Calculated properties

HSE03 run on O4SiTi [F-43m], (001)-plane biaxial strain: +1.5% finished: calculated direct gap Eg,dir = 5.536 eV
DFT-PBE run on ordered W0.5Mo0.5 [Cmmm], (010)-plane biaxial strain: +1.5% (remark: doubtful) finished: E(ε) − E(0) = 9.018 meV atom⁻¹
PET-OMAD-S (machine-learned potential) run on intermetallic PtCu2 [P-3m1] finished: enthalpy of formation = -0.09 eV per atom
DFT-PBEsol run on Mg2Pb3S4Se [Imm2] finished: enthalpy of formation = -0.83 eV per atom
revPBE+D3(BJ) run on ordered Ge0.25Si0.75C [Amm2] (remark: doubtful: it includes the strain energy of another functional's geometry) finished: enthalpy of formation = -0.13 eV per atom
DFT-PBE run on GeO2PbTe [I4mm] (remark: doubtful: it relaxed to a cell whose proportions differ from the given one's by over 8%) finished: V/N = 20.8 Å^3/atom
rVV10+U run on lanthanum nickel titanium oxide La2NiTiO6 [Fm-3m] finished: largest on-site spin moment = 1.641 μB; vs experiment: La2NiTiO6 (P21/c): ordered moment 2.05 μB (for Ni, 1.5 K, neutron powder diffraction)
PBE+D3(BJ) run on SSe3VW [P3m1], constrained to the WMoSSe3 lattice finished: density of states N(E) averaged over approximately EF ± 0.2 eV = 0.213 states/eV per atom, spin polarization near the Fermi level = -18.48 %, largest on-site spin moment = 0.806 μB
DFT (LDA) run on PtZrTaNbS8 [P2/m] finished: density of states N(E) averaged over approximately EF ± 0.4 eV = 0.427 states/eV per atom
PW91 run on MgNiO2 [R-3m], -1.2% biaxial strain in the (0001) plane finished: total magnetic moment per atom = 0.00 Bohr magnetons per atom
DFT-PBE run on B2 MgAu [Pm-3m], +1.5% biaxial strain in the (111) plane finished: frequency of the lowest Γ-point optical mode (negative values denote imaginary frequencies) = 171.4 1/cm
PBE+D3(BJ) run on hafnium chloride HfCl4 [P2/c] (remark: doubtful) finished: harmonic average of the effective mass of holes over crystal directions = 1.775 m0
DFT (LDA) run on Co2PdNi3 [P3m1] (remark: doubtful: it includes the strain energy of another functional's geometry) finished: enthalpy of formation = 0.09 eV per atom
DFT (LDA) run on ordered PbS0.5Se0.5 [P4/mmm], (110)-plane biaxial strain: -2.4% finished: E(ε) − E(0) = 18.01 meV atom⁻¹, average of the two in-plane principal stresses (tension taken as positive) = -4.807 GPa
DFT-PBEsol run on ferroelectric LiTaO3 [R3c] (remark: doubtful: it includes the strain energy of another functional's geometry) finished: enthalpy of formation = -2.73 eV per atom; vs experiment: formation enthalpy -1416 kJ/mol (rhombohedral, powder, 298 K, oxide melt solution calorimetry with thermochemical cycle)
PBEsol+D3(BJ) run on CO8SiSn2 [C2], (100)-plane biaxial strain: +2% finished: average electron effective mass = 0.67 m0
DFT-r2SCAN run on intermetallic BaAl4 [I4/mmm], uniaxially strained by +1.5% along [001], zero transverse strain finished: average nearest-neighbor distance ⟨dNN⟩ = 2.884 Å, shortest Ba–X distance (X in the first shell) = 3.505 Å, longest Ba bond length in the first coordination shell = 3.669 Å
DFT-PBE run on ordered InP0.5Sb0.5 [C222], constrained to the In2AsSb lattice finished: average nearest-neighbor distance ⟨dNN⟩ = 2.886 Å, average distance from the P site to its 6 nearest neighbors = 2.934 Å
CHGNet 0.3.0 (machine-learned potential) run on BaCl2 [P-62m], -2% uniaxial strain along [0001] finished: V/N = 30.2 Å^3/atom; vs experiment: unstrained BaCl2 (Fm-3m): volume 32.95 Å³/atom (diffraction)
rev-vdW-DF2 run on niobium selenide Nb4Se3 [R-3m] finished: D_calc = 7.852 g cm⁻³, average nearest-neighbor distance ⟨dNN⟩ = 2.664 Å, lattice parameter a = 3.305 Å, cell length c = 40.82 Å, average distance from the Nb site to its 6 nearest neighbors = 2.720 Å
DFT-r2SCAN run on perovskite CaH3Ni finished: density of states N(E) averaged over approximately EF ± 0.2 eV = 0.168 states/eV per atom
DFT-PBE run on Pb4SSeTe2 [P2/m] (remark: doubtful) finished: harmonic average of the effective mass of holes over crystal directions = 0.129 m0
DFT-PBEsol run on Co2Ge3Ni2Si [Pm] finished: enthalpy of formation = -0.40 eV per atom
DFT-PBE run on cadmium mercury zinc sulfide CdHgZn2S4 [P3m1] (remark: without LO-TO splitting) finished: highest-frequency Γ mode without LO–TO splitting = 320 1/cm
DFT-r2SCAN run on In2TeS [Fmmm], -1% biaxial strain in the (001) plane finished: V/N = 29.8 Å^3/atom
revPBE run on SSe5Sn3, atomically thin sheet, biaxially strained in plane by +3% finished: calculated direct gap Eg,dir = 1.224 eV
DFT-PBE run on NaMn2InS4 [I-42m] finished: harmonic average of the effective mass of holes over crystal directions = 1.764 m0, largest on-site spin moment = 4.003 μB
DFT-r2SCAN run on CdZnSn2O6 [R3] finished: V/N = 12.1 Å^3/atom
DFT (LDA) run on gamma′-AlNi3 [Pm-3m] finished: density of states N(E) averaged over approximately EF ± 0.2 eV = 0.938 states/eV per atom, ⟨vF⟩ = 2.321 10⁵ m/s, spin polarization near the Fermi level = -36.97 %, largest on-site spin moment = 0.211 μB; vs experiment: ordered moment 0.075 μB (cubic Cu3Au type (L1_2), for Ni, magnetisation)
optB88-vdW run on GeLi2MoO6 [R-3], P = 6 GPa finished: harmonic average of the effective mass of holes over crystal directions = 1.903 m0
PBE+U run on lithium chromium iron oxide Li3Cr2FeO6 [C2/m] finished: V/N = 9.2 Å^3/atom
DFT-PBE run on intermetallic PdCo2 [P-3m1] finished: D_calc = 9.875 g cm⁻³, average nearest-neighbor distance ⟨dNN⟩ = 2.495 Å, lattice parameter a = 2.629 Å, cell length c = 6.301 Å, average distance from the Pd site to its 12 nearest neighbors = 2.652 Å